Simulation summary

compound	symmetry	system	method	remark	calculated minimum direct band gap [eV]	observed
Na3Ag2Cl5	C2/m	+1.5% uniaxial strain along [001]	HSE06@PBE	-	4.259	-
AgI	Fm-3m	-	HSE06@PBE	-	3.209	AgI (wurtzite, P63mc): band gap = 2.8 eV (300 K)
Sn2SO5	C2/m	on the lattice of Pb2SO5	SCAN	-	3.148	-
Mo2Se3Te	#156	(0001) plane strained biaxially by +1.2%	PBE+D3(BJ)	-	0.991	Mo2Se3Te (alloy, P63/mmc): optical gap = 1.42 eV (1 layer, photoluminescence peak)
stishovite (silica)	-	at 4 GPa	HSEsol	-	7.683	SiO2 (P42/mnm) at ambient pressure: optical gap = 8.75 eV (single crystal, 290 K, optical absorption threshold)
tin carbide (SnC)	#186	at 16 GPa	GW (G0W0@PBEsol)	-	2.057	-
SnHgSTe	#160	-	PBE	doubtful: the gap is so narrow that the bands may be crossed or inverted	0.202	-
tin dioxide (SnO2)	#137	keeping the ZrO2 lattice	mBJ	-	2.544	unstrained SnO2 (rutile, P42/mnm): band gap = 3.8 eV (powder, UV-vis-NIR diffuse reflectance)
potassium hexafluoroniobate (KNbF6)	#132	-	HSE06@PBE	-	8.244	-
Pb6CdZnSe8	#10	(001) plane strained biaxially by -3%	RPBE	-	0.603	-
SrMg2P2	#164	keeping the SrMg2As2 lattice	HSE06@PBE	-	2.503	-
HfWO5	#6	(100) plane strained biaxially by +1.5%	r2SCAN	-	0.678	-